First-principles data

cubic YRe2 in Fd-3m was studied in DFT-PBE, where its mean atomic volume equals 19 Å^3/atom.
berndtite (tin disulfide) in P-3m1 was studied in optB88-vdW, where its mean atomic volume equals 23 Å^3/atom.
Within DFT-r2SCAN, hexagonal potassium calcium carbonate fluoride (KCa(CO3)F) in P-6m2 is found to have a mean atomic volume of 14 Å^3/atom. In experiments on it, the volume is 14.32 Å³/atom (293 K, diffraction).
Within r2SCAN+rVV10, LiBaBi in P63/mmc is found to have a mean atomic volume of 33 Å^3/atom.
tetragonal iron dioxide (FeO2) in P42/mnm was studied in DFT-r2SCAN, where its mean atomic volume equals 10 Å^3/atom. In the lab, FeO2 (P1) shows a volume of 14.21 Å³/atom (diffraction).
Zr4Ir4Sn2Sb2O in Cmm2 (no spin) was studied in DFT-r2SCAN, where its mean atomic volume equals 20 Å^3/atom.
Within DFT-r2SCAN, hexagonal UPt3 is found to have a mean atomic volume of 18 Å^3/atom. When it is measured, the volume is 17.62 Å³/atom (diffraction).
triclinic nickel diselenide (NiSe2) in P-1 was studied in r2SCAN+rVV10, where its mean atomic volume equals 18 Å^3/atom. Measurements on NiSe2 (Pa-3) find a volume of 17.67 Å³/atom (diffraction).
tetragonal RbLiSe in P4/nmm was studied in r2SCAN+rVV10, where its mean atomic volume equals 26 Å^3/atom.
Within DFT-r2SCAN, MgAl2O4 in R-3m is found to have a mean atomic volume of 10 Å^3/atom. Experimentally, MgAl2O4 (Fd-3m) has a volume of 9.87 Å³/atom (diffraction).
PdCd in P4/mmm was studied in DFT-PBE, where its mean atomic volume equals 17 Å^3/atom. As measured, it has a volume of 16.64 Å³/atom (diffraction).
Within DFT-r2SCAN, BeAl2O4 in Pnma is found to have a mean atomic volume of 8 Å^3/atom. Experiment gives BeAl2O4 (Pnma) a volume of 8.16 Å³/atom (diffraction).
Cs2YbI2F2 in I4/mmm was studied in r2SCAN+rVV10, where its mean atomic volume equals 31 Å^3/atom.
Within DFT-r2SCAN, DyNiSi in Pnma is found to have a mean atomic volume of 17 Å^3/atom.
Within DFT-r2SCAN, hexagonal CeNiSi in P63/mmc is found to have a mean atomic volume of 19 Å^3/atom.
trigonal Ni3TiS5 in P3m1 was studied in DFT-PBE, where its mean atomic volume equals 18 Å^3/atom.
tetragonal BaTh2Au2 in I4/mmm was studied in DFT-r2SCAN, where its mean atomic volume equals 30 Å^3/atom.
Within DFT-r2SCAN, tetragonal Zr2Pt2GaSb in P-4m2 is found to have a mean atomic volume of 21 Å^3/atom.
Within DFT-r2SCAN, monoclinic InSn2TaO8 in C2/c is found to have a mean atomic volume of 12 Å^3/atom.
monoclinic calcium acid pyrophosphate (CaH2P2O7) in C2/c was studied in DFT-r2SCAN, where its mean atomic volume equals 12 Å^3/atom.
cubic RhSi2 in Fm-3m was studied in DFT-PBE, where its mean atomic volume equals 15 Å^3/atom.
monoclinic Hg5P2Cl4 in P21 was studied in r2SCAN+rVV10, where its mean atomic volume equals 28 Å^3/atom.
Within DFT-r2SCAN, hexagonal NaBaSb in P-62m is found to have a mean atomic volume of 36 Å^3/atom.
tetragonal Zr2Co2PbBi in P-4m2 was studied in DFT-r2SCAN, where its mean atomic volume equals 20 Å^3/atom.